Formula	Space group	Case	Functional	Remark	Result	measured
cubic ZrSrO3	Pm-3m	-	GW (G0W0@LDA)	-	theoretical smallest direct gap 5.461 eV	-
ordered GaAs0.5P0.5	Cm	uniaxial strain ∥ [001]: +2%	HSE06@PBE	-	theoretical band gap 1.78 eV	unstrained GaAs0.5P0.5 (alloy, F-43m): band gap = 2.0 eV (300 K)
LiAgGa2S4	I-42m	+2.4% biaxial strain in the (001) plane	DFT-PBEsol	-	mean in-plane stress, positive in tension 1.868 GPa	-
PtSe	-	sheet	SevenNet-0 (machine-learned potential)	-	lowest optical phonon at the zone centre (negative if imaginary) 64.21 cm⁻¹	-
VTaSe5	Pm	cell parameters taken from TaNbSe5	DFT-PBEsol	-	density of states within about 0.2 eV of the Fermi level 0.519 states/eV per atom; spin polarisation near the Fermi level 50.68 %; largest spin moment on one atom 1.602 μB	-
Mn2KCs2O4	Cmcm	-	PBE+U	-	largest spin moment on one atom 3.690 μB	-
PdOs3Li3O8	R-3m	-	PET-OMat-S (machine-learned potential)	-	volume 10.6 Å³/atom	-
ordered PbZr0.5Ti0.5O3	P4mm	-	DFT-PBE	doubtful	density 7.560 g/cm³	-
ReVS2Se2	P3m1	-	PBE+D3(BJ)	-	energy of formation -0.57 eV/atom	-
HgMnTe2	Pmmm	-	PET-OMat-S (machine-learned potential)	-	volume 27.0 Å³/atom	-
BeCd4Se2Te3	Cm	-2% uniaxial strain along [001]	DFT-r2SCAN	-	energy relative to the unstrained cell 1.244 meV/atom; uniaxial stress, positive in tension -0.607 GPa	-
cotunnite SrF2	-	-	PET-MAD-S 1.6+D3(BJ) (machine-learned potential)	-	volume 14.6 Å³/atom	SrF2 (Fm-3m): volume = 15.54 Å³/atom (diffraction)
ordered Mg0.5Zn0.5S0.25Te0.75	Pm	+1.6% isotropic strain within the (001) plane	HSE06@PBE	-	theoretical smallest direct gap 1.354 eV	-
Ga6N5P	Cm	-	GFN1-xTB (tight binding)	-	bulk modulus 86 GPa	-
WMgO4	I41/amd	-	PET-MAD-S 1.6 (machine-learned potential)	-	lowest optical phonon at the zone centre (negative if imaginary) -44.46 cm⁻¹	-
AlBNSb	P-6m2	-	r2SCAN+D3(BJ)-ATM	doubtful: it relaxed to a cell whose proportions differ from the given one's by over 8%	volume 17.3 Å³/atom	-